Calculated properties

MnBaGe (space group P4/nmm, no. 129), -1% biaxial strain in the (100) plane by LDA => DOS within ~0.2 eV of E_F 1.162 states/eV per atom, spin polarization near E_F -39.74 %, largest single-site spin moment (m_max) 3.136 Bohr magnetons [observed: unstrained MnBaGe (P4/nmm): ordered moment 3.7 μB (for Mn, by neutron diffraction)]
Pt2Mo3Ta3 (space group R32, no. 155) by r2SCAN => compression modulus 259 GPa
PbScMg2 (space group P4/mmm, no. 123) by HSE06 => Debye temperature from elastic wave velocities 311.4 K
Zn3Pd3ZrMg5 (space group Imm2, no. 44) by PBEsol => ΔH_f -0.39 eV/atom
CoHf2N (space group Cmcm, no. 63), -0.8% uniaxial strain along [010] by PET-MAD-S 1.6 (machine-learned potential) => lowest optical phonon frequency at Γ (imaginary shown as negative) 57.79 cm-1
RuLiF6 (space group P312, no. 149), +1% biaxial strain in the (11-20) plane by CHGNet 0.3.0 (machine-learned potential) => lowest optical phonon frequency at Γ (imaginary shown as negative) 67.71 cm-1
SnZrCu (space group P63mc, no. 186) by HSE06 (remark: doubtful: it includes the strain energy of another functional's geometry) => ΔH_f -0.47 eV/atom
Mo2CaO4 (space group I41/amd, no. 141) by r2SCAN => mean atomic volume 12.0 Å^3/atom
GeSi3 (space group R-3, no. 148) by r2SCAN => mean atomic volume 19.0 Å^3/atom
Ga3Ca2Si (space group Cm, no. 8) by PBEsol => lowest optical phonon frequency at Γ (imaginary shown as negative) 90.38 cm-1, electron-phonon coupling strength λ 0.584, electron mean free path (EMFP) at room temperature 4.699 nm
InNiAu2 (space group I4/mmm, no. 139), on the lattice of Au2AgIn by PBEsol+DMFT => largest long-lived d-shell local moment in the paramagnetic state 0.349 Bohr magnetons, largest instantaneous d-electron local moment 0.997 Bohr magnetons, ratio of the quasiparticle effective mass to the band mass 1.886
Be2HgSnTe4 (space group P3m1, no. 156) by r2SCAN => DOS within ~0.2 eV of E_F 0.312 states/eV per atom
V2C (space group R-3m, no. 166) by PBEsol => DOS within ~0.2 eV of E_F 0.909 states/eV per atom, average Fermi velocity 2.371 10⁵ m/s, orientationally averaged unscreened plasma frequency 3.685 eV, intraband plasma energy for polarisation parallel to the basal plane 3.485 eV, intraband plasma energy for polarisation parallel to the c axis 4.057 eV, ρ × λ (directional average) 9.340 10⁻¹⁶ Ω m²
ZnCd3S2Te2 (space group P3m1, no. 156) by TASK => calculated E_gap 1.41 eV
Sn3Te5Se (space group R3, no. 146) by rVV10 => DOS within ~0.4 eV of E_F 0.613 states/eV per atom, highest zone-center phonon frequency of the computed cell 138.2 cm-1, ΔE_mix vs. P-3m1 SnSe2 and P-3m1 SnTe2 8.155 meV atom⁻¹
RhAgS2 (space group R-3m, no. 166) by MACE-MPA-0 (machine-learned potential) => compression modulus 64 GPa
Ta6CN5 (space group P-31m, no. 162) by PET-MAD-S 1.6 (machine-learned potential) => compression modulus 268 GPa
Al7AgLa2 (space group P4mm, no. 99) by PBEsol => compression modulus 79 GPa
AlInScN3 (space group P3m1, no. 156) by r2SCAN (remark: without LO-TO splitting) => highest-frequency Γ mode without LO–TO splitting 683 cm-1
Zr3Sn (space group P63/mmc) by PBEsol => lowest optical phonon frequency at Γ (imaginary shown as negative) 47.42 cm-1
In8N5P3 (space group P3m1) by PET-OMat-S (machine-learned potential) => lowest optical phonon frequency at Γ (imaginary shown as negative) 28.31 cm-1
HgCdMgTe3 (space group Imm2, no. 44) by PET-MAD-S 1.6 (machine-learned potential) => lowest optical phonon frequency at Γ (imaginary shown as negative) 17.09 cm-1, directionally averaged lattice thermal conductivity κ_L at room temperature 1.769 W m⁻¹ K⁻¹, average κ_L at room temperature (isotopically pure) 1.789 W m⁻¹ K⁻¹
cinnabar-type HgTe by HSE06 => calculated E_g^dir 1.503 eV [observed: HgTe (F-43m): band gap 0.0 eV (300 K)]
Ca2CdO3 (space group P-3m1), on the lattice of Ca2MgO3 by GW (G0W0 from r2SCAN) => calculated E_gap 4.75 eV
Au4Sr4AsP3 (space group Imm2, no. 44) by r2SCAN (remark: doubtful: it includes the strain energy of another functional's geometry) => ΔH_f -0.95 eV/atom
WMoCs4O4S4 (space group C2, no. 5) by mTASK (remark: doubtful) => direction-averaged hole mass m_h (harmonic mean) 3.200 m_0
Ba2RuZnO6 (space group Fm-3m) by r2SCAN (remark: not the ground state) => DOS within ~0.2 eV of E_F 0.503 states/eV per atom, spin polarization near E_F 100 %, largest single-site spin moment (m_max) 1.189 Bohr magnetons
W5Ti2 (space group R-3m, no. 166) by PBEsol (remark: without LO-TO splitting) => highest-frequency Γ mode without LO–TO splitting 282 cm-1
vacancy-ordered double perovskite Rb2TeBr6 (space group Fm-3m) by PBEsol (remark: without LO-TO splitting) => highest-frequency Γ mode without LO–TO splitting 198 cm-1
GaAl2As2Bi (space group I-4m2) by PET-MAD-S 1.6 (machine-learned potential) => mean atomic volume 25.8 Å^3/atom
ScFrTe2 (space group P63/mmc, no. 194) by PET-MAD-S 1.6 (machine-learned potential) => mean atomic volume 36.8 Å^3/atom
CO2 (space group R-3c, no. 167) by r2SCAN+rVV10 => calculated E_gap 7.28 eV